crystal; symmetry; system; experimental value; method; remark; calculated smallest direct band-gap energy E_g,dir [eV]
tetragonal CsO2; I4/mmm, no. 139; -; -; HSE06+D3; -; 1.94
cubic GaN; -; -; band gap 3.3 eV (zincblende, 0 K); B3LYP; -; 3.22
Zn2P2S6; C2/m, no. 12; -; -; PBE0; -; 4.35
rhombohedral BiI3; -; r2SCAN+rVV10 optimized structure; smallest direct gap 1.96 eV (single crystal, spectroscopic ellipsometry); G0W0 from HSE06; -; 3.68
CdI2-type TiCl2; P-3m1, no. 164; -; -; B3LYP; it relaxed far from the starting structure; 3.18
Tl3TaS4; I-43m, no. 217; -; band gap 2.7 eV (optical absorption edge); B3LYP; -; 3.62
SrSn2Se4; Fdd2, no. 43; r2SCAN+rVV10 optimized structure; -; HSE06; it relaxed far from the starting structure; 1.93
LuFe2O4; R-3m; -; optical gap 0.5 eV (roughly, the onset of charge transfer from Fe²⁺ to Fe³⁺, at an unstated temperature, from optical transmittance, on a single crystal); PBE+U; -; 1.40
BaNiF4; Cmc21; -; -; r2SCANh; -; 5.24
InPS4; I-4, no. 82; -; band gap 3.44 eV; r2SCAN+D4; -; 2.93
IrSb3; Im-3, no. 204; r2SCAN-optimized structure; -; LC-ωPBE; -; 4.79
1T-GeI2; -; r2SCAN+rVV10 optimized structure; band gap 2.59 eV (optical measurement); HISS; -; 2.89
YAB (YAl3(BO3)4); R32, no. 155; -; optical gap 7.29 eV (vacuum-ultraviolet transmission cutoff); vdW-DF3-opt2; -; 5.49
alpha-GeSe; -; r2SCAN+rVV10 optimized structure; smallest direct gap 1.21 eV (orthorhombic layered, 300 K, photoreflectance); HISS; -; 1.55
LaRhO3; Pnma; on the r2SCAN structure; band gap 1.6 eV (perovskite, approximate value); HISS; -; 3.12
Na2In2GeS6; Cc, no. 9; r2SCAN+rVV10 optimized structure; band gap 3.17 eV (powder, 298 K, UV-vis diffuse reflectance); HSE06; -; 3.39